Calculated properties

According to PET-MAD-S 1.6 (machine-learned potential), HfTi3N4 (space group R-3m) (+2% uniaxial strain parallel to [0001]) has a mean atomic volume of 10 Å³/atom.
At the GGA-PBE level, BaHfInSi2 (space group Cmmm) (at 1.5 GPa) shows a mean atomic volume of 24 Å³/atom.
According to PBE+D3(BJ), MgCdZnO3 (space group P3m1) has a mean atomic volume of 11 Å³/atom.
At the r²SCAN level, CuAl7 (space group C2/m) shows a mean atomic volume of 15 Å³/atom.
At the CHGNet 0.3.0 (machine-learned potential) level, SiSn (space group P6_3mc) (under 4 GPa) shows a mean atomic volume of 26 Å³/atom.
According to MACE-MPA-0 (machine-learned potential), Co2Cu (space group P-3m1) (-1% isotropic strain within the (0001) plane) has a mean atomic volume of 11 Å³/atom.
At the GGA-PBEsol level, MoC2 (space group P6_222) shows a mean atomic volume of 9 Å³/atom.
At the GGA-PBE level, InCuH2O2 (space group P-4m2) shows a mean atomic volume of 11 Å³/atom.
At the GGA-PBEsol level, TaNb7C4N4 (space group C2) shows a mean atomic volume of 11 Å³/atom.
When unstrained CuI (F-43m) is measured, the volume is 27.74 Å³/atom (diffraction). At the GFN1-xTB (tight binding) level, marshite (CuI) (-2.25% isotropic strain within the (111) plane) shows a mean atomic volume of 29 Å³/atom.
Experiment gives unstrained CoSi2 (Fm-3m) a volume of 12.87 Å³/atom (diffraction). According to PW91, fluorite-type CoSi2 (-1.2% isotropic strain within the (001) plane) has a mean atomic volume of 13 Å³/atom.
As measured, MnP (Pnma) has a volume of 12.34 Å³/atom (diffraction). At the LDA level, MnP (space group Pnma) (remark: doubtful: a missing or small moment may come from starting with too little spin, or none) shows a mean atomic volume of 11 Å³/atom.
According to rev-vdW-DF2, Pb2MgS2Se (space group P-3m1) has a mean atomic volume of 25 Å³/atom.
According to GGA-PBE, Hf3CoNiSi3 (space group Amm2) has a mean atomic volume of 15 Å³/atom.
According to PET-OMAD-S (machine-learned potential), Cs3YBr6 (space group Fm-3m) has a mean atomic volume of 45 Å³/atom.
Experiment gives Sn (I41/amd) a volume of 27.05 Å³/atom (diffraction). At the GGA-PBEsol level, Sn (space group Pm-3m) shows a mean atomic volume of 28 Å³/atom.
At the GGA-PBEsol level, Al6Sb5As (space group Pm) (+3% uniaxial strain parallel to [100]) shows a mean atomic volume of 29 Å³/atom.
According to PET-OMAD-S (machine-learned potential), Ga3P2Sb (space group P3m1) (-2% isotropic strain within the (0001) plane) has a mean atomic volume of 22 Å³/atom.
According to PBE+D3(BJ), As2P5Cl3 (space group Cm) has a mean atomic volume of 22 Å³/atom.
At the GFN1-xTB (tight binding) level, TaMo3S4Se4 (space group P3m1) (-1% isotropic strain within the (0001) plane) (remark: doubtful: it relaxed to a cell whose proportions differ from the given one's by over 8%) shows a mean atomic volume of 18 Å³/atom.
According to PET-MAD-S 1.6 (machine-learned potential), Na4PNBr2 (space group P3m1) has a mean atomic volume of 23 Å³/atom.
According to PET-MAD-S 1.6 (machine-learned potential), LaCuNCl (space group R3m) has a mean atomic volume of 23 Å³/atom.
When unstrained Cs6OCl4 (R-3c) is measured, the volume is 38.18 Å³/atom (diffraction). At the MACE-MPA-0 (machine-learned potential) level, Cs6OCl4 (space group R-3c) (+1% uniaxial strain along [0001]) shows a mean atomic volume of 41 Å³/atom.
According to LDA, Mo2GeC (space group P3m1) has a mean atomic volume of 14 Å³/atom.
According to PET-MAD-S 1.6 (machine-learned potential), Ti2TaNbSi8 (space group Cm) (+1% uniaxial strain parallel to [001]) has a mean atomic volume of 14 Å³/atom.
According to GGA-PBE, Cd3In2 (space group P-3m1) has a mean atomic volume of 27 Å³/atom.
According to LDA, BiIn3O6 (space group R3) (+1% biaxial strain in the (0001) plane) has a mean atomic volume of 14 Å³/atom.
In experiments on unstrained NaIO2F2 (Cmcm), the volume is 15.43 Å³/atom (293 K, diffraction). At the GGA-PBEsol level, NaIO2F2 (space group Cmcm) (+1.2% isotropic strain within the (010) plane) shows a mean atomic volume of 16 Å³/atom.
Experiment gives NbN (Fm-3m) a volume of 10.50 Å³/atom (diffraction). According to PET-OMat-S (machine-learned potential), NbN (space group P6_3mc) has a mean atomic volume of 13 Å³/atom.
When CaTiO3 (Pnma) is measured, the volume is 11.17 Å³/atom (298 K, diffraction). According to r²SCAN, cubic CaTiO3 has a mean atomic volume of 12 Å³/atom.
At the r²SCAN level, β-Sn3N4 (space group P63/m) shows a mean atomic volume of 17 Å³/atom.
At the GGA-PBE level, monoclinic AlNbO4 (-4.5% isotropic strain within the (001) plane) shows a mean atomic volume of 11 Å³/atom.